r²SCAN gives K3Au4Te4 (space group P-6m2) a density of 6.22 g/cm³, an energy above competing phases of 41 meV/atom and a states at Fermi level of 0.14 per eV per atom.
r2SCAN+D4 predicts that triclinic Br1 H2 N1 O4 (space group P1, no. 1) has a volume of 13.4 Å³/atom.
GGA-PBE predicts that tetragonal B2 Eu1 Rh2 (space group I4/mmm, no. 139) has a magnetic moment of 1.38 μB/atom.
r²SCAN gives monoclinic Ce2 O6 Zr1 (space group P21/m, no. 11) a density of 6.80 g/cm³, an energy above competing phases of 43 meV/atom and a cohesive energy of 7.09 eV/atom.
GGA-PBE gives trigonal Au3 Rb1 Se2 (space group P-3m1, no. 164) a calculated band gap of 1.75 eV.
r2SCANh predicts that orthorhombic H4 Mg1 Sr1 (space group Cmc21, no. 36) has a formation energy of -0.50 eV/atom.
r²SCAN predicts that orthorhombic Pd6 Pt1 Tl1 Zn2 (space group Cmmm, no. 65) has a magnetic moment of 0.00 μB/atom.
r²SCAN gives LaNiPO (space group P4/nmm) a shear modulus of 49 GPa and a Young's modulus of 128 GPa.
r2SCAN+U+rVV10 gives monoclinic Br4 Mn1 W1 (space group C2, no. 5) a largest atomic moment of 4.48 μB, a magnetisation of 0.00 T and a lead of parallel spins over the best other order of -290 meV per magnetic atom.
r2SCAN+rVV10 gives rhombohedral Ac2 Ni1 O6 Pd1 (space group R-3, no. 148) a formation energy of -2.42 eV/atom.
r²SCAN gives D03 triiron aluminide a largest atomic moment of 2.64 μB, a magnetisation of 1.79 T, a size of the spin polarisation at Fermi level of 71 % and a lead of parallel spins over the best other order of 121 meV per magnetic atom. In the lab, it shows an ordered moment of 2.2 μB (for Fe, Fe site with eight Fe neighbours) and a saturation magnetisation of 1.4 T.
r2SCAN+D4 gives triclinic ditellurium pentoxide (space group P-1, no. 2) a formation energy of -1.03 eV/atom.
DD-r2SCANH predicts that NaB2F7 (space group C2) has a calculated band gap of 15.90 eV.
r2SCAN+rVV10 gives BaBiO2I (space group Cmcm) a volume of 24.8 Å³/atom. In experiments on it, the volume is 24.69 Å³/atom (diffraction).
r2SCAN+rVV10 gives monoclinic Au3 Cl6 Rh1 (space group C2/m, no. 12) a magnetic moment of 0.00 μB/atom.
r2SCAN+D4 predicts that Hg2AuTe2F (space group P-1) has a density of 9.34 g/cm³.